First-principles data

NaSn3P3 in Pmc21; r2SCAN; atomic volume: 27 Å3/atom
orthorhombic Li₆C₃Cl₂ in No. 61; HSE06; atomic volume: 14 Å3/atom
monoclinic Ti₅O₃N₄ in No. 12; PBEsol; atomic volume: 10 Å3/atom
orthorhombic WMo₂S₆ in No. 63; HSE06+D3; atomic volume: 17 Å3/atom
perovskite cupric selenite in No. 62; r2SCAN+U; atomic volume: 12 Å3/atom; vs measured: CuSeO3 (P-1): volume = 13.20 Å³/atom (diffraction)
rhombohedral Cd₂SnTe₃ in No. 160; r2SCAN; atomic volume: 35 Å3/atom
monoclinic NaW₂SbO₈ in No. 5; r2SCAN+rVV10; atomic volume: 13 Å3/atom
MgZn4O5 in Cmc21; r2SCAN; atomic volume: 12 Å3/atom
trigonal B₂₂P₃S₄ in No. 164; r2SCAN; atomic volume: 10 Å3/atom
trigonal Ga₃SiAsTeSe₂ in No. 156; vdW-DF3-opt2; atomic volume: 26 Å3/atom
half-Heusler NbCoSb in No. 216; r2SCAN; atomic volume: 18 Å3/atom
monoclinic SrPb₂BiAuS₅ in No. 8; rev-vdW-DF2; atomic volume: 26 Å3/atom
rhombohedral trifluorosulfonium tetrafluoroborate in No. 146; optB86b-vdW; atomic volume: 16 Å3/atom; vs measured: (SF3)(BF4) (Pnma): volume = 13.77 Å³/atom (diffraction)
monoclinic Ni₂(AsO₄)F in No. 9; r2SCAN+U; atomic volume: 11 Å3/atom
tetragonal MgHg₂ in No. 139; r2SCAN; atomic volume: 22 Å3/atom; vs measured: volume = 21.60 Å³/atom (diffraction)
cubic RuP₃ in No. 204; r2SCANh; atomic volume: 16 Å3/atom
tetragonal strontium digermanide in No. 141; r2SCAN; atomic volume: 25 Å3/atom; vs measured: SrGe2 (P-3m1): volume = 25.11 Å³/atom (diffraction)
Sn4SiTe5 in P1; r2SCAN+rVV10; atomic volume: 31 Å3/atom
Nb2Mo3Ge3 in I4/m; r2SCAN; atomic volume: 16 Å3/atom
triclinic Sr₂HgTaO₆ in No. 2; r2SCAN+D3; atomic volume: 14 Å3/atom
tetragonal ordered CuIn₁.₅Ga₀.₅ in No. 115; r2SCAN; atomic volume: 20 Å3/atom
tetragonal NbAl₄ in No. 87; r2SCAN; atomic volume: 16 Å3/atom
SrTa2Si4O14 in Pc; r2SCAN; atomic volume: 14 Å3/atom
tetragonal BaMoF₈ in No. 89; r2SCAN+rVV10; atomic volume: 14 Å3/atom
cubic SbAs₃O₆ in No. 198; HSE06; atomic volume: 23 Å3/atom
monoclinic ordered GeTe₀.₇₅Se₀.₂₅ in No. 6; r2SCAN+rVV10; atomic volume: 27 Å3/atom
monoclinic Nd₂GeO₅ in No. 14; r2SCAN; atomic volume: 15 Å3/atom
trigonal ordered Mg₀.₅Zn₀.₅S in No. 156; r2SCAN; atomic volume: 21 Å3/atom
rhombohedral Ca₃LaY₂Se₂S₃I₂ in No. 160; r2SCAN+rVV10; atomic volume: 27 Å3/atom
orthorhombic TlTaS₃ in No. 62; r2SCAN+rVV10; atomic volume: 23 Å3/atom; vs measured: volume = 22.97 Å³/atom (diffraction)
nickeline (NiAs) in P63/mmc; r2SCAN; atomic volume: 14 Å3/atom; vs measured: volume = 14.07 Å³/atom (diffraction)
TiPdSi in Pnma; r2SCAN; atomic volume: 15 Å3/atom